## Cu6SnWSe8 in F-43m, No. 216
r2SCAN results
pressure derivative of the highest mode frequency: 0.6 cm-1/GPa
mode gamma of the highest-energy phonon: 0.11
min. Grüneisen γ (modes ≥ 50 cm-1): -1.0
bulk modulus (K): 53 GPa

## V3Co20B6 in Fm-3m, No. 225
r2SCAN results
pressure derivative of the highest mode frequency: 4.3 cm-1/GPa
mode gamma of the highest-energy phonon: 1.73
min. Grüneisen γ (modes ≥ 50 cm-1): 0.9
bulk modulus (K): 238 GPa

## AgAsSe2 in R-3m, No. 166
r2SCAN results
pressure derivative of the highest mode frequency: 2.9 cm-1/GPa
mode gamma of the highest-energy phonon: 1.03
min. Grüneisen γ (modes ≥ 50 cm-1): 1.03
bulk modulus (K): 71 GPa

## BeS in P63mc
r2SCAN results
pressure derivative of the highest mode frequency: 6.5 cm-1/GPa
mode gamma of the highest-energy phonon: 0.95
min. Grüneisen γ (modes ≥ 50 cm-1): -0.2
bulk modulus (K): 97 GPa
experimental value: BeS (F-43m): bulk modulus 105 GPa

## Fe4Al in I4/m, No. 87
r2SCAN results
pressure derivative of the highest mode frequency: 3.5 cm-1/GPa
mode gamma of the highest-energy phonon: 1.48
min. Grüneisen γ (modes ≥ 50 cm-1): 1.48
bulk modulus (K): 151 GPa

## HfAu3 in Pmmn, No. 59
r2SCAN results
pressure derivative of the highest mode frequency: 2.1 cm-1/GPa
mode gamma of the highest-energy phonon: 2.30
min. Grüneisen γ (modes ≥ 50 cm-1): 1.7
bulk modulus (K): 167 GPa

## HfCuGe in I4/mmm
r2SCAN results
pressure derivative of the highest mode frequency: 3.0 cm-1/GPa
mode gamma of the highest-energy phonon: 1.86
min. Grüneisen γ (modes ≥ 50 cm-1): 1.4
bulk modulus (K): 147 GPa

## HfPd in Pm-3m
r2SCAN results
pressure derivative of the highest mode frequency: 2.5 cm-1/GPa
mode gamma of the highest-energy phonon: 3.20
min. Grüneisen γ (modes ≥ 50 cm-1): 3.2
bulk modulus (K): 162 GPa

## Ba2CuO2Cl in R-3m, No. 166
r2SCAN results
pressure derivative of the highest mode frequency: 7.3 cm-1/GPa
mode gamma of the highest-energy phonon: 0.53
min. Grüneisen γ (modes ≥ 50 cm-1): 0.48
bulk modulus (K): 47 GPa